crystal & symmetry & system & theory & V/N [Å³/atom] & experiment \\
\hline
Mg2MnWO6 & P21/c & spins ferromagnetic & r2SCAN & 10.6 & - \\
AlTiPt6 & P4/mmm & - & PET-MAD-S 1.6 (machine-learned potential) & 14.9 & - \\
TiMoPt$_4$Ag$_2$ & P$\bar{4}$m2 & - & EAM (force field) & 15.6 & - \\
Sc$_4$Pd$_2$AgIn & R$\bar{3}$m & +0.5% equibiaxial strain in (11$\bar{2}$0) & PET-OMat-S (machine-learned potential) & 19.9 & - \\
ordered W$_{0.5}$Mo$_{0.5}$PSb & Cm & - & PBEsol & 17.5 & - \\
Pt$_2$Al$_3$ & P$\bar{3}$m1 & +1.2% uniaxial deformation along [0001] & LDA & 15.7 & - \\
Ca$_2$GdIn$_9$ & I4/mmm & - & PBEsol & 24.5 & - \\
HfNi$_2$Sb & Fm$\bar{3}$m & - & PBEsol & 15.0 & - \\
Ag$_7$Pd$_2$Sn$_2$Sb & P$\bar{3}$m1 & at 12 GPa & SevenNet-l3i5 (machine-learned potential) & 17.1 & - \\
ordered Ga$_{1.25}$Al$_{0.75}$NAs & R3m & - & r2SCAN & 16.5 & - \\
TiMoCo$_3$Pt$_3$ & P$\bar{4}$m2 & - & PBEsol & 13.2 & - \\
Na$_2$TlPO$_4$ & I$\bar{4}$2m & - & HSE06 & 14.8 & - \\
CoAgCu$_3$ & R3m & -1% equibiaxial strain in (0001) & EAM (force field) & 12.9 & - \\
Sr$_2$NiTeO$_6$ & Immm & ↑↑ spin arrangement & r2SCAN & 12.4 & Sr2NiTeO6 (C2/m): volume 12.33 Å³/atom (diffraction) \\
TiWO4 & C2/m & - & r2SCAN & 12.3 & - \\
HfSn2S2Te2Se2 & C2/m & - & rev-vdW-DF2 & 27.6 & - \\
orthorhombic ZnGeN$_2$ & - & +2% uniaxial deformation along [001] & PBEsol & 11.5 & unstrained ZnGeN2 (Pna21): volume 11.40 Å³/atom (diffraction) \\
MnPt$_7$ & Cmmm & +1.5% equibiaxial strain in (001) & SevenNet-l3i5 (machine-learned potential) & 15.4 & - \\
AgF$_2$H & R$\bar{3}$m & - & rSCAN & 13.8 & - \\
antiperovskite Ti$_3$InN & - & -1.2% equibiaxial strain in (111) & PET-OMat-S+D3(BJ) (machine-learned potential) & 14.1 & - \\
TlPbI3 & Cmcm & +3.6% biaxial strain in the (001) plane & PBEsol & 41.3 & unstrained TlPbI3 (Cmcm): volume 40.81 Å³/atom (diffraction) \\
MnNbCo4 & F-43m & - & vdW-DF2 & 13.1 & - \\
Cs2RbRhO6 & Fm-3m & - & PBEsol & 18.7 & - \\
SnGe5Se5Te & P2/m & at 3 GPa & MACE-MPA-0 (machine-learned potential) & 23.1 & - \\
SnSi$_2$O$_4$ & Pmc2$_1$ & - & r2SCAN & 11.5 & - \\
ordered Ba$_{0.5}$Ca$_{0.5}$Ta$_{0.5}$Nb$_{0.5}$O$_3$ & F$\bar{4}$3m & - & optB88-vdW & 13.6 & - \\
Ba$_2$BiI & P4/mmm & - & WC & 42.5 & - \\
ZnAg & Fd-3m & - & vdW-DF3-opt2 & 15.8 & ZnAg (Pm-3m): volume 15.72 Å³/atom (diffraction) \\
Pd$_2$AgSn & Pmmm & - & r2SCAN & 16.9 & - \\
Ge$_7$S$_5$Se$_2$ & R$\bar{3}$m & at 4 GPa & r2SCAN & 19.2 & - \\
ZrSiC$_2$ & Pmm2 & - & PBEsol & 12.4 & - \\
ordered Mg$_{0.5}$Zn$_{0.5}$O & R$\bar{3}$m & - & PBEsol & 9.5 & - \\